InZnPS in R3m
functional: PET-MAD-S 1.6 (machine-learned potential)
volume: 22.9 Å³/atom

SnTiZr in P-62m
functional: r2SCAN
volume: 20.9 Å³/atom

PtPdIr2Ca4N4 in Fmmm
functional: PET-OMat-S (machine-learned potential)
volume: 17.1 Å³/atom

Al2AgNi in Fm-3m
functional: HSE03
volume: 14.0 Å³/atom

Ti2SiGe3 in C2
functional: PBEsol
volume: 15.1 Å³/atom

AgRbH2Br4 in I222
functional: HSE06
volume: 29.5 Å³/atom

Cd5ZnSe3Te2S in Pm
functional: PET-MAD-S 1.6 (machine-learned potential)
volume: 29.2 Å³/atom

NiFeSe4 in P2_1/c
functional: PBEsol
volume: 16.0 Å³/atom

Rh3ScY2 in Cmmm
functional: r2SCAN
volume: 18.8 Å³/atom

ZnBeSe2 in Pmc2_1
functional: PBEsol
volume: 19.5 Å³/atom

Co6VMn2Ge3 in Immm
functional: r2SCAN
volume: 11.6 Å³/atom

Al6NiRh3 in P3m1
functional: r2SCAN
volume: 14.9 Å³/atom

AgAuS4 in P2/c
functional: PET-OMat-S (machine-learned potential)
volume: 21.7 Å³/atom

CuLaS2 in P3m1
functional: HSE06
volume: 23.1 Å³/atom
experiment: CuLaS2 (P21/c): volume = 20.70 Å³/atom (diffraction)

hexagonal C40 TiSi2
functional: r2SCAN
volume: 14.0 Å³/atom
experiment: TiSi2 (Fddd): volume = 14.14 Å³/atom (diffraction)

Ga4NAsPSb in C2
functional: PET-MAD-S 1.6 (machine-learned potential)
volume: 19.8 Å³/atom